First-principles data

- CuAlSnSe4 (#74): TPSSh calculated electronic band gap 0.67 eV [measured: CuAlSnSe4 (tetragonal): band gap 1.9 eV]
- ZrSeTe (#24), +1% [010] uniaxial strain: M06-2X calculated electronic band gap 3.80 eV
- Na2MgCdF6 (#146): r2SCAN calculated electronic band gap 4.99 eV
- In2AsPS6 (#44): AM05 calculated electronic band gap 1.10 eV
- LaCoIn4 (Cmcm): PBEsol calculated electronic band gap 0.00 eV
- TiNbNiAl5 (P2): PBEsol calculated electronic band gap 0.00 eV
- PbLa2O4 (#63): DD-r2SCANH calculated electronic band gap 4.37 eV
- Sr2TaNO3 (Immm), at 8 GPa: WC calculated electronic band gap 0.51 eV
- NiAs-type NbS, -1.5% [11-20] uniaxial strain: r2SCAN+SOC calculated electronic band gap 0.00 eV
- fcc Ag, (111) plane strained biaxially by -1.5%: LDA calculated electronic band gap 0.00 eV [measured: unstrained Ag (Fm-3m): band gap 0 eV (a metal, no gap)]
- GaPbBi2 (Fm-3m), on the lattice of GaSnBi2: HSE06 calculated electronic band gap 0.00 eV
- CdGa4P4S (#160), (10-10) plane strained biaxially by -0.75%: PBEsol calculated electronic band gap 1.43 eV
- Cd3Be2STe4 (#8): OFR2 calculated electronic band gap 1.32 eV
- Mg2AuInS4 (#121), (001) plane strained biaxially by +2%: HSE06 calculated electronic band gap 2.21 eV
- Sr2HfSnO6 (#123): HSE06 calculated electronic band gap 4.38 eV
- AuPd3 (Cmmm): WC calculated electronic band gap 0.00 eV